B20 CoGe in P2_13 / r²SCAN / lattice constant a 4.579 Å / density 9.104 g/cm³ / mean distance to the nearest neighbour 2.356 Å / shortest distance from Co to its first shell of neighbours 2.356 Å / longest distance from Co to its first shell of neighbours 2.808 Å; vs observed: a = 4.637 Å (FeSi type (B20)); CoGe (Ni3Sn4 type, C2/m): density = 8.24 g/cm³ (pycnometric)
Zr3O in P6_322, +1% biaxial strain parallel to (0001) / r²SCAN / lattice constant a 5.708 Å / lattice constant c 5.161 Å / density 6.606 g/cm³ / mean distance to the nearest neighbour 2.282 Å / shortest distance from O to its first shell of neighbours 2.282 Å / longest distance from O to its first shell of neighbours 2.282 Å; vs observed: Zr3O (P6322): a = 5.617, c = 5.185 Å (powder, doped, neutron diffraction)
Zr4Ni4LiAg in P4/m / r²SCAN / lattice constant a 7.183 Å / lattice constant c 3.214 Å / density 7.155 g/cm³ / mean distance to the nearest neighbour 2.659 Å
CoNi4Cu4In3 in P3m1, at 3 GPa / GGA-PBEsol / lattice constant a 4.144 Å / lattice constant c 10.34 Å / density 9.638 g/cm³ / mean distance to the nearest neighbour 2.469 Å / mean distance from the Co site to its 14 nearest neighbours 2.679 Å
Co5Cu in P2/m, -3% biaxial strain parallel to (010) / GGA-PBEsol / lattice constant a 4.149 Å / lattice constant b 2.514 Å / lattice constant c 5.840 Å / density 9.764 g/cm³ / mean distance to the nearest neighbour 2.367 Å / shortest distance from Co to its first shell of neighbours 2.352 Å
Cr2TiTe2Se2 in Cm, -1% strain applied along the [100] axis / GGA-PBEsol / lattice constant a 13.48 Å / lattice constant b 3.715 Å / lattice constant c 6.660 Å / density 6.431 g/cm³ / mean distance to the nearest neighbour 2.564 Å / shortest distance from Ti to its first shell of neighbours 2.546 Å
Sr4Li3AgTe4F4 in I-42m, -1% strain applied along the [110] axis / r²SCAN / lattice constant a 6.089 Å / lattice constant c 19.13 Å / density 4.989 g/cm³ / mean distance to the nearest neighbour 2.636 Å / shortest distance from Li to its first shell of neighbours 2.739 Å / longest distance from Li to its first shell of neighbours 3.045 Å
CaIrAl4Si2 in P4/mmm / r²SCAN / lattice constant a 4.138 Å / lattice constant c 8.383 Å / density 4.585 g/cm³ / mean distance to the nearest neighbour 2.549 Å / shortest distance from Ca to its first shell of neighbours 3.156 Å / longest distance from Ca to its first shell of neighbours 3.470 Å
Ga5N2PSb2 in R3m, at 5 GPa / r²SCAN / lattice constant a 3.696 Å / lattice constant c 46.97 Å / density 5.836 g/cm³ / mean distance to the nearest neighbour 2.169 Å / shortest distance from P to its first shell of neighbours 2.287 Å / longest distance from P to its first shell of neighbours 2.291 Å
LuAlB2O6 in R-3, +2.4% biaxial strain parallel to (0001) / HSE / lattice constant a 4.789 Å / lattice constant c 14.80 Å / density 5.414 g/cm³ / mean distance to the nearest neighbour 1.531 Å / shortest distance from B to its first shell of neighbours 1.384 Å / longest distance from B to its first shell of neighbours 1.384 Å
TiNi3 in Pmmn, at 5 GPa / r²SCAN / lattice constant a 4.041 Å / lattice constant b 5.017 Å / lattice constant c 4.429 Å / density 8.283 g/cm³ / mean distance to the nearest neighbour 2.475 Å / shortest distance from Ti to its first shell of neighbours 2.511 Å
HfTi4S10 in P-3m1, +3% biaxial strain parallel to (0001) / r2SCAN+D3(BJ) / lattice constant a 3.558 Å / lattice constant c 28.18 Å / density 3.713 g/cm³ / mean distance to the nearest neighbour 2.467 Å / shortest distance from Hf to its first shell of neighbours 2.520 Å / longest distance from Hf to its first shell of neighbours 2.520 Å
AuAg in I41/amd, started as I41/amd / r²SCAN / lattice constant a 4.139 Å / lattice constant c 8.129 Å / density 14.54 g/cm³ / mean distance to the nearest neighbour 2.900 Å / shortest distance from Au to another atom 2.900 Å
KV2S2O in P4/mmm, -0.8% biaxial strain parallel to (001) / GGA-PBEsol / lattice constant a 3.835 Å / lattice constant c 6.925 Å / density 3.604 g/cm³ / mean distance to the nearest neighbour 2.337 Å / shortest distance from K to its first shell of neighbours 3.304 Å / longest distance from K to its first shell of neighbours 3.958 Å
In2TeS in Ima2, +2.4% biaxial strain parallel to (001) / r²SCAN / lattice constant a 7.015 Å / lattice constant b 8.580 Å / lattice constant c 8.180 Å / density 5.252 g/cm³ / mean distance to the nearest neighbour 2.808 Å / shortest distance from In to its first shell of neighbours 2.514 Å
Nb2GeSe2 in R-3m, -3.6% strain applied along the [1-100] axis / r2SCAN+D3(BJ) / lattice constant a 3.539 Å / lattice constant c 27.39 Å / density 6.822 g/cm³ / mean distance to the nearest neighbour 2.569 Å / shortest distance from Se to its first shell of neighbours 2.621 Å / longest distance from Se to its first shell of neighbours 2.635 Å